Computed values

When monoclinic ordered Ba0.5Sr0.5GeSe2 (P2/m) is calculated with hybrid DFT (HSE06), the theoretical smallest direct gap is 1.953 eV.

Measurements on YAs (Fm-3m) find a formation enthalpy of -324 kJ/mol (298 K, thermochemical tables). We ran DFT (r2SCAN) on CsCl-type YAs (Pm-3m) and found that its energy of formation is -1.25 eV per atom.

When trigonal Al2C2CrNb3 (P3m1) is calculated with DFT (LDA), the theoretical band gap is 0.00 eV.

When Al3NiS6 (R-3) is calculated with hybrid DFT (HSE06), the largest spin moment on one atom is 1.304 μB.

We ran hybrid DFT (HSE06) on hexagonal Ni3PtSi2 (P-6m2) (at 3 GPa) and found that its theoretical band gap is 0.00 eV.

We ran DFT (r2SCAN) on orthorhombic Cd3PbSe2Te2 (Fmm2) and found that its volume is 34.2 Å³ per atom.

When tetragonal AgCu2O4P (I-42m) is calculated with MACE-MPA-0 (machine-learned potential) (remark: without LO-TO splitting), the top optical phonon is 888 cm⁻¹.

We ran DFT-PBEsol on trigonal ClMgO6Tl (P312) and found that its bulk modulus is 115 GPa.

When NbPd6Cu (Amm2) is calculated with DFT (r2SCAN), the density is 11.18 g/cm³, the mean distance to the nearest neighbour is 2.712 Å, the lattice constant a is 7.741 Å, the lattice constant b is 5.526 Å and the lattice constant c is 16.56 Å.

We ran HISS on trigonal CaO6PPd (P312) (-3.6% biaxial strain in the (0001) plane) (remark: doubtful: the average over energy may be far from the value at the Fermi level itself, and can even change the other way) and found that its density of states within about 0.2 eV of the Fermi level is 0.478 states/eV per atom.

When orthorhombic B5N4Sb (Imm2) (on the lattice of B5N4As) is calculated with DFT (r2SCAN), the mean distance to the nearest neighbour is 1.599 Å and the mean distance from the Sb site to its 4 nearest neighbours is 2.106 Å.

When monoclinic C7H8S (P21) is calculated with M08-HX, the theoretical smallest direct gap is 6.700 eV.